| formula | symmetry | system | theory | remark | result | experiment |
|---|---|---|---|---|---|---|
| TiHfMg₂O₆ | I4mm | - | PBEsol | doubtful | hole mass (harmonic mean over directions) 2.321 m_e | - |
| Co₃S₄ (tricobalt tetrasulfide) | Fd3̄m | - | RPBE | without LO-TO splitting | highest zone-center phonon 394 cm-1 | Co3S4 (cubic thiospinel, Fd-3m): highest zone-centre phonon = 389 cm⁻¹ (film, Raman spectroscopy) |
| In2NP | P3m1 | -0.8% biaxial strain in the (10-10) plane | PBEsol | - | volume 20.0 Å³/atom | - |
| Li₄Fe₄As₃Bi | P4mm | ε_[001] = -0.8%, uniaxial | PBEsol | - | lattice constant a 5.410 Å; lattice constant c 6.170 Å; density 6.298 g/cm³; mean distance to the nearest neighbour 2.474 Å; shortest distance from Bi to its first shell of neighbours 2.567 Å; longest distance from Bi to its first shell of neighbours 2.743 Å | - |
| GaAuGeTe₄ | Ama2 | - | PBEsol | doubtful: it includes the strain energy of another functional's geometry | energy relative to the I-4 order 75.86 meV/atom | - |
| H₂HgGeO₄ | Pmc2₁ | - | PBEsol | - | electron effective mass 0.23 m_e | - |
| BaLiP | P6̄2m | (0001) plane strained biaxially by +0.8% | PBEsol | - | calculated smallest direct gap 0.697 eV | - |
| GeSi5C5Sn | P3m1 | - | SevenNet-l3i5 (machine-learned potential) | - | volume 12.8 Å³/atom | - |
| gamma-Nb4N3 | I4/mmm | +1.5% biaxial strain in the (110) plane | PW91 | - | calculated band gap 0.00 eV | unstrained NbN0.75 (alloy): band gap = 0 eV (metallic, no gap) |
| PtCu3 | Pm-3m | - | vdW-DF-cx | doubtful | mean Fermi velocity 6.283 10⁵ m/s | - |
| PtNiCu2Al4 | Pmmm | - | MACE-MPA-0 (machine-learned potential) | doubtful: it relaxed to a cell whose proportions differ from the given one's by over 8% | volume 13.3 Å³/atom | - |
| HfZr2N3 | P-3m1 | -1.2% uniaxial strain along [11-20] | PET-OMAD-S (machine-learned potential) | - | volume 11.6 Å³/atom | - |